Simulation summary

- Cu2MnAl Heusler alloy (space group Fm-3m): PBE0 net magnetic moment 1.0 μB/atom; vs measured: saturation moment per atom 1.03 μB (L21, spontaneous magnetisation at 4.2 or 5 K)
- chromite (FeCr2O4): PBE+D3 (remark: D3 may have made this false) net magnetic moment 0.1 μB/atom; vs measured: saturation moment per atom 0.1143 μB (powder)
- D022 Ni3V: vdW-DF-cx net magnetic moment 0.0 μB/atom
- LuMnO3 (space group P63cm): DFT (PBEsol) net magnetic moment 0.3 μB/atom
- L12 CrPt3 (space group Pm-3m): vdW-DF3-opt2 net magnetic moment 0.7 μB/atom; vs measured: saturation moment per atom 0.545 μB (Cu3Au type, 0 K, ordered state)
- spinel zinc chromite: r2SCAN+D3 (remark: in its own antiferromagnetic order) net magnetic moment 0.0 μB/atom
- filled skutterudite Os4EuSb12: r2SCANh (remark: in its own antiferromagnetic order) net magnetic moment 0.0 μB/atom; vs measured: saturation moment per atom 0.353 μB (filled skutterudite, single crystal, printed per Eu)
- Fe2TiO4 (space group Imma): PBE0 net magnetic moment 0.0 μB/atom; vs measured: Fe2TiO4 (ulvöspinel, Fd-3m): saturation moment per atom 0.029 μB (in a saturating field, approximate; weak net moment of a nominal antiferromagnet)
- chromous fluoride (space group P2_1/c): DFT-LDA (remark: in its own antiferromagnetic order) net magnetic moment 0.0 μB/atom
- Cr5Si3 (space group I4/mcm): rVV10 net magnetic moment 0.0 μB/atom
- CaTi2O4-type magnesium chromite: DFT (PBEsol) (remark: in its own antiferromagnetic order) net magnetic moment 0.0 μB/atom
- antiperovskite Ni3MgC: BEEF-vdW net magnetic moment 0.0 μB/atom
- green phase CuSm2BaO5: PBE+D3 (remark: in its own antiferromagnetic order; 4f moments left out) net magnetic moment 0.0 μB/atom
- Cr5Ge3 (space group I4/mcm): rev-vdW-DF2 (remark: in its own antiferromagnetic order) net magnetic moment 0.0 μB/atom
- Th3P4-type Nd3Te4: PBE0 (remark: 4f moments left out) net magnetic moment 0.1 μB/atom
- C14 Cr2Ti: AM05 net magnetic moment 0.0 μB/atom
- Mn2Ti (space group P6_3/mmc): optB88-vdW net magnetic moment 0.0 μB/atom
- Heusler MnRu2Ge: HSE06+D3 (remark: in its own antiferromagnetic order) net magnetic moment 0.0 μB/atom
- Ba3Gd2P4S16 (space group Pbcn): optB88-vdW (remark: in its own antiferromagnetic order) net magnetic moment 0.0 μB/atom
- η-carbide-type Ni2Ti4O: r2SCAN+rVV10 net magnetic moment 0.4 μB/atom
- FeB-type manganese monoboride (space group Pnma): vdW-DF-cx net magnetic moment 0.9 μB/atom; vs measured: saturation moment per atom 0.96 μB (extrapolated to 0 K)
- 1T-chromium ditelluride: HSE06+D3 (remark: D3 may have made this false; in its own antiferromagnetic order) net magnetic moment 0.0 μB/atom; vs measured: saturation moment per atom 0.7 μB (magnetisation)
- lacunar spinel V4GaSe8 (space group F-43m): r2SCAN+D4 net magnetic moment 0.4 μB/atom; vs measured: V4GaSe8 (rhombohedral distorted lacunar spinel, R3m): saturation moment per atom 0.06538 μB (1.8 K, SQUID magnetometry)
- chromium sesquioxide (space group R-3c): PBE+U (remark: in its own antiferromagnetic order) net magnetic moment 0.0 μB/atom